Crystal	Space group	Method	Bulk modulus K [GPa]	experiment
Ca2N	R-3m	AM05	36	bulk modulus = 48.9 GPa (powder, synchrotron XRD in a diamond anvil cell without pressure medium)
rock-salt yttrium monoantimonide	Fm-3m	revPBE+D3	66	bulk modulus = 66 GPa (NaCl type)
zinc-blende mercury(II) telluride	-	revPBE	30	bulk modulus = 42.3 GPa (zincblende)
Y-123 (yttrium barium cuprate)	-	DFT (LDA)	148	bulk modulus = 114.8 GPa (single crystal, high-pressure X-ray diffraction)
B1 caesium hydride	-	r2SCAN0	10	bulk modulus = 8 GPa (powder, high-pressure X-ray diffraction)
tetragonal bismuth copper selenium oxide (BiCuOSe)	P4/nmm	B3LYP	74	bulk modulus = 83 GPa (powder, synchrotron XRD in diamond anvil cell)
ZnCr2O4	Fd-3m	BEEF-vdW	168	bulk modulus = 183.1 GPa (spinel)
ZrB12	Fm-3m	revPBE	227	bulk modulus = 234 GPa (from elastic constants measured at low temperature)
zinc-blende copper monoiodide	-	OFR2	48	bulk modulus = 36.6 GPa (powder, high-pressure neutron diffraction)
hexagonal ReB2	P63/mmc	MS2	361	bulk modulus = 383 GPa (hexagonal ReB2 type, 295 K, resonant ultrasound spectroscopy)
orthorhombic lanthanum gallium oxide	Pnma	PBEsol, Reuss's bound at 300 K, on the crystal relaxed again in that	164	bulk modulus = 165 GPa (second-order Birch-Murnaghan fit to published V-P data)
rhodochrosite (manganous carbonate)	R-3c	AM05	101	bulk modulus = 107 GPa
hexagonal rhenium tetraboride (ReB4)	P6_3/mmc	vdW-DF2, Reuss's bound, as under hydrostatic pressure	269	-
Be2SiO4	R-3	rev-vdW-DF2	180	bulk modulus = 212.8 GPa (phenacite, single crystal, 298 K, adiabatic)
stibnite diantimony trisulfide	-	MS2, Reuss's bound, as under hydrostatic pressure	20	bulk modulus = 26.9 GPa
A15 trivanadium silicide	Pm-3n	revTPSS	213	bulk modulus = 176.37 GPa (298 K, adiabatic)
β′-CuZn	-	DFT-PBEsol	138	bulk modulus = 116.2 GPa (from measured elastic constants)
caesium silver bismuth chloride double perovskite	Fm-3m	r2SCAN+D3	30	-
orthorhombic iron diselenide	-	DFT-PBE	119	bulk modulus = 121.6 GPa (marcasite-type orthorhombic, single crystal, 300 K, single-crystal X-ray microdiffraction in diamond anvil cell)
C	Fd-3m	DFT-r2SCAN	451	bulk modulus = 442 GPa (diamond, ultrasonic measurement)
hcp elemental thallium	-	revPBE+D3	32	bulk modulus = 35.9 GPa (300 K)
pyrope (Mg3Al2Si3O12)	-	DFT-PBEsol	166	bulk modulus = 172.8 GPa (295 K, Voigt-Reuss-Hill average of measured elastic constants)
chalcopyrite copper thiogallate	-	OFR2	86	bulk modulus = 96 GPa (chalcopyrite)
MnSiO3	P21/c	rVV10, Reuss's bound, as under hydrostatic pressure	72	bulk modulus = 102 GPa (clinopyroxene P21/c)
cubic boron nitride (BN)	F-43m	r2SCAN0	414	bulk modulus = 369 GPa (cubic)
gamma'-molybdenum monocarbide	P6_3/mmc	HSEsol	392	-
monoclinic lithium azide (LiN3)	C2/m	r2SCAN, Reuss's bound, as under hydrostatic pressure	34	bulk modulus = 19.1 GPa (equation of state)
face-centered cubic elemental rhodium	-	DFT-PBE	259	bulk modulus = 270.4 GPa (298 K, isothermal)
Ca3Fe2Si3O12	Ia-3d	optB88-vdW	144	bulk modulus = 159 GPa (andradite (garnet), single crystal, single-crystal X-ray diffraction)
cubic nickel(II) chromite (NiCr2O4)	Fd-3m	r2SCANh	196	NiCr2O4 (I41/amd): bulk modulus = 183 GPa (powder, 300 K, synchrotron XRD in helium-loaded diamond-anvil cell)
EuIrGe3	I4mm	HSE06+D3	113	bulk modulus = 100 GPa (powder, 295 K, synchrotron XRD to 38 GPa in neon)
C54-titanium disilicide	-	vdW-DF-cx	148	bulk modulus = 148.9 GPa (single crystal, Hill average of Nakamura's measured elastic constants)